Calculated properties

formula; symmetry; system; functional; result; measured
CdSnO3; Pnma; -; PBEsol; computed electronic band gap 0.59 eV; band gap = 3.0 eV (powder)
BaCdAsF; P4/nmm; +3% axial strain along [001] at fixed cross-section; PBEsol; "average nearest-neighbor distance ⟨dNN⟩ 2.713 angstrom; minimum first-shell coordination distance d_min of Ba 2.649 angstrom; first-shell Ba bond distance (max.) 2.649 angstrom"; -
TaMoSe4; -; sheet, -1% uniaxial strain in its plane, at right angles to a shortest lattice vector; LDA (VWN); computed electronic band gap 0.00 eV; -
Nb4As3P; P1; P1 order with 38% unlike pairs; HSE06; computed electronic band gap 0.00 eV; -
ordered W0.25Mo0.75S1.5Se0.5; Pm; +0.5% axial strain in the [010] direction; PBE+D3(BJ); mean atomic volume 18.0 Å^3/atom; -
PtCd2Zn; P4/mmm; -2% uniaxial strain along [001]; LDA; "N(E) within ~0.2 eV of EF 0.334 states/eV per atom; average band velocity magnitude at EF 9.728 10⁵ m/s; applied uniaxial stress (σ > 0 for tension) -2.150 GPa"; -
CoPt2NiSi4; Pm; -1% axial strain in the [001] direction; MACE-MPA-0 (machine-learned potential); "strain energy per atom 0.642 meV/atom; applied uniaxial stress (σ > 0 for tension) -1.509 GPa"; -
ordered GeSe0.75Te0.25; Pm; (001) plane strained biaxially by -3%, remaining dimensions unchanged; rev-vdW-DF2; computed electronic band gap 0.00 eV; -
ordered Cd0.25Zn0.75S; P3m1; -; r2SCAN; mean atomic volume 20.9 Å^3/atom; -
TaP; P63/mmc; -; PBEsol; formation energy from the elements -0.98 eV atom⁻¹; -
Co3Pd3In2Bi2; Pmm2; -; PBEsol; magnetic moment per atom 0.27 μB/atom; -
ordered BeIr2Ga0.5Al0.5; R-3m; (0001) in-plane biaxial strain of +0.8%; r2SCAN; "lattice parameter along the a axis 4.151 angstrom; cell parameter along the c axis 20.05 angstrom; volumetric mass density 14.71 g cm⁻³; average nearest-neighbor distance ⟨dNN⟩ 2.482 angstrom; minimum first-shell coordination distance d_min of Al 2.507 angstrom; first-shell Al bond distance (max.) 2.535 angstrom"; -
LiFe2ZnAs2; Pmma; -1% biaxial strain in the (001) plane; PBEsol; mean atomic volume 13.8 Å^3/atom; -
CdZnS2; R3m; -; PET-OMat-S (machine-learned potential); mean atomic volume 23.1 Å^3/atom; -
rhombohedral MoS2; -; -; PBE+D3(BJ); "lattice parameter along the a axis 3.152 angstrom; cell parameter along the c axis 17.96 angstrom; volumetric mass density 5.160 g cm⁻³; average nearest-neighbor distance ⟨dNN⟩ 2.399 angstrom; minimum first-shell coordination distance d_min of S 2.398 angstrom; first-shell S bond distance (max.) 2.399 angstrom"; a = 3.17, c = 18.38 Å (3R), density = 5.0098 g/cm³ (3R, single crystal)
NaCl-type InTe; -; -; r²SCAN+D3(BJ)-ATM+SOC; K0 48 GPa; bulk modulus = 69.7 GPa (6-coordinate)